33R-SiC (R3m) (-1% isotropic strain within the (11-20) plane) was studied in r2SCAN, where its volume equals 10 Å³ per atom. In the lab, unstrained SiC (P3m1) shows a volume of 10.34 Å³/atom (diffraction).
Pb3TeO4I2 (Amm2) was studied in HSE06, where its volume equals 23 Å³ per atom.
zinc-blende AlP (F-43m) was studied in PBEsol, where its calculated smallest direct gap equals 3.113 eV. Experimentally, it has a smallest direct gap of 3.62 eV (experimental value from Madelung's handbook).
Within PBEsol, PdNiGe (P4/nmm) (+1% uniaxial strain along [001]) is found to have a volume of 13 Å³ per atom.
Within PBEsol, NaLi3Zn2Ge2Se8 (P1) (remark: doubtful: the cell and its end members may not have kept one structure) is found to have an energy of mixing from Li2ZnGeSe4 and Na2ZnGeSe4 in the Pc structure of 4.770 meV/atom.
Al3PAs2 (I-4m2) (+1.6% biaxial strain in the (110) plane) was studied in PET-OMat-S+D3(BJ) (machine-learned potential), where its volume equals 22 Å³ per atom.
Mg4LaZn (P4/mmm) was studied in r2SCAN, where its volume equals 23 Å³ per atom.
Cs2YScS4 (P-3m1) was studied in r2SCAN, where its mean electron mass equals 0.62 electron masses.
Fe2Co3Ge (P-3m1) (-3% uniaxial strain along [0001]) was studied in r2SCAN+rVV10, where its net moment equals 1.8 μB per atom.
Within PBEsol, Sc2Te3 (R-3) is found to have an energy of formation of -1.2 eV per atom.
Within PBEsol, K2CaCl4 (C2/m) (+2% isotropic strain within the (010) plane) (remark: without LO-TO splitting) is found to have a top optical phonon of 236 cm⁻¹.
Within r2SCAN+rVV10, MgZn5S4Te2 (Cm) is found to have a calculated smallest direct gap of 1.523 eV.
WMnNiAl (F-43m) (shear strain of +4.5% between the [001] and [110] directions) was studied in vdW-DF-C09, where its density of states within about 0.2 eV of the Fermi level equals 1.171 states/eV per atom, its mean Fermi velocity equals 2.470 10⁵ m/s, its energy relative to the unstrained cell equals 10.21 meV/atom and its shear stress equals 5.861 GPa.
Within HSE06, Ir2NiSi6 (P-3m1) (in the unit cell of Co2NiSi6) is found to have a calculated band gap of 0.0 eV.
Na3LaAc2Te6 (C2/m) was studied in r2SCAN, where its volume equals 36 Å³ per atom.
Al4PAs2Sb (R3m) (+2% axial strain in the [0001] direction) was studied in PBEsol, where its volume equals 24 Å³ per atom.
Within GAM, BaAu2PbTe4 (I222) (remark: doubtful: it relaxed to a cell whose proportions differ from the given one's by over 8%) is found to have a volume of 41 Å³ per atom.
Within MACE-MPA-0 (machine-learned potential), PdPtIn2 (Fm-3m) is found to have a lowest optical phonon at the zone centre (negative if imaginary) of 66.16 cm⁻¹.
ScGaZnO4 (R3m) (+1.5% biaxial strain parallel to (0001), zero out-of-plane strain) was studied in r2SCAN+D3(BJ)-ATM, where its calculated smallest direct gap equals 2.877 eV.
Ag2MgSnS3Se (Cm) was studied in PBEsol, where its calculated smallest direct gap equals 0.280 eV.
Within PET-OMat-S (machine-learned potential), YLaInSn (F-43m) is found to have a volume of 29 Å³ per atom.
Within MGGAC, Pt4I5Br3 (P1) is found to have a mean electron mass of 1.01 electron masses.
Within PBEsol, Sc2GeTe (R3m) is found to have a lowest optical phonon at the zone centre (negative if imaginary) of 115.5 cm⁻¹, a resistivity from phonons at 300 K (in the basal plane) of 34.68 μΩ cm, a resistivity from phonons at 300 K (along c) of 28.85 μΩ cm, an electron-phonon coupling constant λ of 0.173 and an electrons' mean free path at 300 K of 12.51 nm.
CaIn2O4 (Cmcm) was studied in r2SCAN+D3(BJ), where its energy of formation equals -2.3 eV per atom.
Within PBEsol, BaPt4O8 (R-3m) is found to have a lowest optical phonon at the zone centre (negative if imaginary) of -103.8 cm⁻¹.
Within HSE06, ScGaN2 (R-3m) (+2% axial strain in the [0001] direction) is found to have a calculated band gap of 2.6 eV.
Within WC, anatase HfO2 (+1% axial strain in the [001] direction) is found to have a calculated band gap of 4.6 eV. Experimentally, unstrained HfO2 (phase not stated) has a band gap of 5.9 eV.
MgRh5 (R32) (pressurized to 12 GPa) was studied in PBEsol (remark: without LO-TO splitting), where its top optical phonon equals 363 cm⁻¹.
Mg2HgZn2S5 (R3m) (in the unit cell of Mg2HgZn2Se5) was studied in HSE06, where its calculated smallest direct gap equals 1.718 eV.
Mg2Cd2S3Se (Cm) was studied in r2SCAN, where its volume equals 25 Å³ per atom.
Within r2SCAN, Ga3N2As (P3m1) (+2% isotropic strain within the (10-10) plane) is found to have a volume of 15 Å³ per atom.
Within r2SCAN, PdPt5Fe2 (I4/mmm) (remark: not the ground state) is found to have a lowest optical phonon at the zone centre (negative if imaginary) of 46.46 cm⁻¹.